First-principles data

DFT-r2SCAN predicts that xenotime YPO4 [I41/amd] has a heat of formation of -3.30 eV atom⁻¹.
r2SCAN0 gives hexagonal Ir1 Si3 [P63mc, #186] a heat of formation of 0.04 eV atom⁻¹.
DFT-r2SCAN predicts that orthorhombic S3 Sn1 Zr1 [Pnma, #62] has a heat of formation of -1.29 eV atom⁻¹.
r2SCAN+rVV10 gives wurtzite BeO [P63mc] a heat of formation of -3.02 eV atom⁻¹. Measurements on BeO (P63mc) find a formation enthalpy of -609.4 kJ/mol (bromellite, 298.15 K).
PBE+D3 predicts that orthorhombic LiBH4 has a heat of formation of -0.35 eV atom⁻¹. In experiments on LiBH4 (Pnma), the formation enthalpy is -45 kcal/mol (298 K).
B3LYP predicts that pyrite CoS2 has a heat of formation of -0.43 eV atom⁻¹. Measurements on CoS2 (Pa-3) find a formation enthalpy of -140.2 kJ/mol (cattierite, 298 K).
vdW-DF3-opt2 gives L21 Ni2MnGa a heat of formation of -0.26 eV atom⁻¹. Measurements on it find a formation enthalpy of -119 kJ/mol (give or take 0.04, by high-temperature direct reaction calorimetry).
revPBE gives B2 CsAu a heat of formation of -0.38 eV atom⁻¹.
DFT-HSE06 predicts that orthorhombic Au3 Tm1 [Pmmn, #59] has a heat of formation of -0.73 eV atom⁻¹.
MS2 predicts that fluorite-type LaH2 [Fm-3m, #225] has a heat of formation of -0.74 eV atom⁻¹. Experimentally, it has a formation enthalpy of -208 kJ/mol (roughly).
DFT-r2SCAN gives hexagonal Ni5 Pr1 [P6/mmm, #191] a heat of formation of -0.23 eV atom⁻¹. Experimentally, Ni5 Pr1 (P6/mmm) has a formation enthalpy of -161 kJ/mol (298 K, aluminium solution calorimetry).
rev-vdW-DF2 predicts that pyrite FeS2 has a heat of formation of -0.66 eV atom⁻¹. Experiment gives FeS2 (Pa-3) a formation enthalpy of -177.8 kJ/mol (pyrite, 298 K).
vdW-DF2 gives monoclinic As1 K3 S11 Ta2 [Cc, #9] a heat of formation of -0.96 eV atom⁻¹.
AM05 gives ThCr2Si2-type BaPd2As2 a heat of formation of -0.77 eV atom⁻¹.
DFT-PBEsol gives Ce15B8N25 [R-3c] a heat of formation of -1.50 eV atom⁻¹.
RPBE predicts that tetragonal Cu1 La1 O1 Se1 [P4/nmm, #129] has a heat of formation of -1.91 eV atom⁻¹.